DFT results

InSb-I | LAK | volume 37.7 Å³ per atom; vs experimental value: volume = 33.98 Å³/atom (diffraction)
trigonal intermetallic Ni2Al [P-3m1] | EAM (force field) | volume 12.6 Å³ per atom
orthorhombic ordered ZnSe0.2Te0.8 [Imm2], biaxially strained by +0.75% in the (001) plane | r²SCAN | volume 27.5 Å³ per atom
trigonal B1 Ga2 In1 P4 [P3m1], P3m1 ordering, 40% unlike pairs | GFN1-xTB (tight binding) | volume 20.7 Å³ per atom
Mg3ZnSe4 [Cmmm] | r²SCAN | volume 20.1 Å³ per atom
hexagonal MoP (molybdenum phosphide) [P6_3/mmc], optimized from the NiAs prototype | PET-OMAD-S (machine-learned potential) | volume 14.1 Å³ per atom; vs experimental value: MoP (P-6m2): volume = 14.35 Å³/atom (diffraction)
Co2AgCu3 [Pm] | MACE-MPA-0 (machine-learned potential) | volume 12.7 Å³ per atom
hexagonal intermetallic AgSn2 [P6/mmm] | PBEsol | volume 23.3 Å³ per atom
ScInO3 [R3c], at 3 GPa | PBEsol | volume 12.0 Å³ per atom
monoclinic Ga2 Nb1 O8 Sb1 [Cm] | r²SCAN | volume 12.4 Å³ per atom
cubic Br6 K2 Se1 [Fm-3m], +1% strain applied along the [110] axis | MACE-MPA-0+D3(BJ) (machine-learned potential) | volume 32.3 Å³ per atom; vs experimental value: unstrained Br6 K2 Se1 (Fm-3m): volume = 30.91 Å³/atom (diffraction)
TaGeSi [I4mm] | LDA | volume 14.8 Å³ per atom
tetragonal intermetallic Y2PdCdSn4 [P4/mmm] | PBEsol | volume 22.4 Å³ per atom
SrFe2HfO6 [Imm2] | PBEsol (remark: not the ground state) | volume 10.7 Å³ per atom
rhombohedral Ge2 Nb1 Sb1 [R3m] | PBEsol | volume 20.1 Å³ per atom
monoclinic Ni5Ge3 (nickel germanide) [C2/c] | LDA | volume 11.6 Å³ per atom